{"compound": "wurtzite CdTe", "space_group": "P6_3mc, No. 186", "system": "at 4.5 GPa", "experimental value": "CdTe (F-43m) at ambient pressure: volume 34.01 Å³/atom (diffraction)", "method": "r2SCAN meta-GGA", "volume [Å³ per atom]": 32.2}
{"compound": "B2 ScAg", "system": "+3% uniaxial strain along [001]", "experimental value": "unstrained ScAg (Pm-3m): volume 19.86 Å³/atom (diffraction)", "method": "r2SCAN meta-GGA", "volume [Å³ per atom]": 20.0}